{"compound": "rhombohedral CaMo₆S₈", "space_group": "R3̄", "system": "selenium incorporated on the sulfur sublattice (next to 1 Ca and 3 Mo), 1 in 16", "method": "DFT-PBEsol", "substitution energy [eV]": 0.66}
{"compound": "monoclinic HfZrTi₆Pd₈In₄Sb₄", "space_group": "C2", "method": "HSE12", "harmonic mean of the directional hole effective masses [m₀]": 0.712}
{"compound": "cubic Sc₆Ga₂O", "space_group": "Fm3̄m", "system": "neutral oxygen vacancy, 36-atom cell", "method": "DFT-r2SCAN", "N(E) within ~0.4 eV of E_F [states/eV per atom]": 0.995}
{"compound": "tetragonal TiMnCu₄Ga₂", "space_group": "P4/mmm", "system": "hafnium incorporated on the titanium sublattice, 1 in 4", "method": "WC", "N(E) within ~0.4 eV of E_F [states/eV per atom]": 0.363, "spin polarization near E_F [%]": 7.30, "total spin magnetic moment of the cell [μB]": 15.43, "largest atomic spin magnetic moment [μB]": 3.730}
{"compound": "orthorhombic Ta₂WMoS₈", "space_group": "Imm2", "system": "oxygen incorporated on the sulfur sublattice (site 3 of 4), 1 in 16", "method": "DFT (LDA)", "remark": "doubtful: it includes the strain energy of another functional's geometry", "substitution energy [eV]": -2.16}
{"compound": "tetragonal Hf₄RhCu", "space_group": "P4/mmm", "method": "mBEEF", "N(E) within ~0.4 eV of E_F [states/eV per atom]": 0.655}
{"compound": "tetragonal Ti₂Pt₂NiCuAl₂", "space_group": "P4̄m2", "method": "optB88-vdW", "N(E) within ~0.4 eV of E_F [states/eV per atom]": 0.618}
{"compound": "tetragonal Zn₅S₂SeTe₂", "space_group": "I4̄m2", "system": "(100) face, 4.0 Å film", "method": "r²SCAN+rVV10", "ionization potential (IP) [eV]": 5.28}
{"compound": "tetragonal PdAu₄Ag₃", "space_group": "I4/mmm", "system": "(100) face, 10.1 Å film", "method": "DFT-PBEsol", "calculated E_g [eV]": 0.00}
{"compound": "tetragonal CdAs₂", "space_group": "I4₁22", "method": "DFT (LDA)", "calculated occupied-unoccupied gap [eV]": 0.060, "calculated largest E_g near the Fermi energy [eV]": 0.326, "lab value": "band gap = 1.0 eV (298 K)"}
{"compound": "Nb6CP2", "space_group": "C2/m", "system": "(110) surface, 9.5 Å film", "method": "DFT-PBEsol", "WF [eV]": 3.73}
{"compound": "Pd4AuIn3", "space_group": "P4/mmm", "system": "neutral Au-on-Pd antisite, 32-atom cell", "method": "DFT-HSE06", "N(E) within ~0.4 eV of E_F [states/eV per atom]": 0.291}
{"compound": "Ca2CdAsSb", "space_group": "Cmc21", "system": "(100) surface, 6.6 Å film", "method": "HSEsol", "calculated smallest direct gap [eV]": 0.731}
{"compound": "monoclinic KAgInCl₆", "space_group": "C2", "method": "DFT-PBEsol", "K_0 [GPa]": 15}
{"compound": "monoclinic ScInS₃", "space_group": "P2₁/m", "system": "2D slab, 2 layers", "method": "DFT (LDA)", "harmonic mean of the directional hole effective masses [m₀]": 1.647}
{"compound": "rhombohedral CsZn₂BO₃Cl₂", "space_group": "R32", "system": "neutral cesium vacancy, 36-atom cell, from the pure elements", "method": "DFT-HSE06", "remark": "doubtful: it includes the strain energy of another functional's geometry", "energy of formation [eV]": 6.19}
{"compound": "monoclinic ZrSnS₃Se", "space_group": "C2/m", "system": "neutral zirconium vacancy, 24-atom cell, from the pure elements", "method": "MACE-MPA-0+D3(BJ) (machine-learned potential)", "energy of formation [eV]": 6.95}
{"compound": "monoclinic PtNiGe₂", "space_group": "P2₁/m", "method": "PBEsol+DMFT", "largest local d moment surviving at long times in the paramagnet [μB]": 0.055, "highest instantaneous on-site magnetic moment of the d electrons [μB]": 0.983, "quasiparticle mass renormalization": 1.129}
{"compound": "tetragonal TaRuRhGa", "space_group": "I4̄m2", "system": "(100) face, 10.3 Å film", "method": "DFT-PBEsol", "WF [eV]": 4.68}
{"compound": "monoclinic Cd₆S₅Te", "space_group": "C2", "method": "DFT-PBEsol", "E_f [eV per atom]": -0.58}
{"compound": "monoclinic AgTl₂CrCl₆", "space_group": "C2/m", "system": "neutral chlorine self-interstitial, 30-atom cell", "method": "DFT-r2SCAN", "maximum host-atom displacement [Å]": 3.432}
{"compound": "tetragonal BaMg₂Au₂", "space_group": "I4/mmm", "system": "neutral gold vacancy, 25-atom cell", "method": "DFT-r2SCAN", "N(E) within ~0.4 eV of E_F [states/eV per atom]": 0.496}
{"compound": "tetragonal Fe₃CoNi", "space_group": "P4mm", "method": "EAM (force field)", "volume [Å³/atom]": 11.5}
{"compound": "CaCdC4N4S4", "space_group": "C2", "method": "DFT-PBEsol", "volume [Å³/atom]": 19.1}
{"compound": "monoclinic MgZnSi₂O₆", "space_group": "C2/c", "system": "(001) face, 5.0 Å film", "method": "DFT-PBEsol", "electron affinity χ [eV]": 3.09}
{"compound": "trigonal Mg₆Rh₂Pd", "space_group": "P3̄m1", "system": "(101̄0) face, 7.8 Å film", "method": "DFT-r2SCAN", "average nearest-neighbor distance ⟨d_NN⟩ [Å]": 2.602, "film thickness t from the outermost nuclear positions [Å]": 7.207, "minimum nearest-neighbour distance [Å]": 2.502}
{"compound": "zircon-type ScVO₄", "space_group": "I4₁/amd", "method": "RS-DDH", "calculated largest E_g near the Fermi energy [eV]": 4.640, "calculated occupied-unoccupied gap [eV]": 4.640, "lab value": "optical gap = 3.49 eV (77 K, lowest band of the luminescence excitation spectrum)"}
{"compound": "monoclinic HgSbTeI", "space_group": "Cm", "method": "DFT-HSE06", "calculated smallest direct gap [eV]": 1.708, "harmonic mean of the directional hole effective masses [m₀]": 0.412}
{"compound": "monoclinic Ag₆ZnGa₅", "space_group": "C2/m", "system": "(010) face, 4.4 Å film", "method": "DFT-PBEsol", "surface energy per unit area [J/m²]": 0.99}
{"compound": "Pb2CoTeO6", "space_group": "C2/m", "system": "neutral O vacancy (site 1 of 2), 30-atom cell", "method": "PBEsol+DMFT", "largest local d moment surviving at long times in the paramagnet [μB]": 2.910, "highest instantaneous on-site magnetic moment of the d electrons [μB]": 2.935}
{"compound": "tetragonal NbW₇", "space_group": "P4/mmm", "method": "DFT-PBEsol", "N(E) within ~0.4 eV of E_F [states/eV per atom]": 0.416}
{"compound": "baddeleyite-type HfO₂", "method": "mBEEF", "calculated largest E_g near the Fermi energy [eV]": 4.562, "calculated occupied-unoccupied gap [eV]": 4.562, "lab value": "band gap = 5.8 eV (monoclinic)"}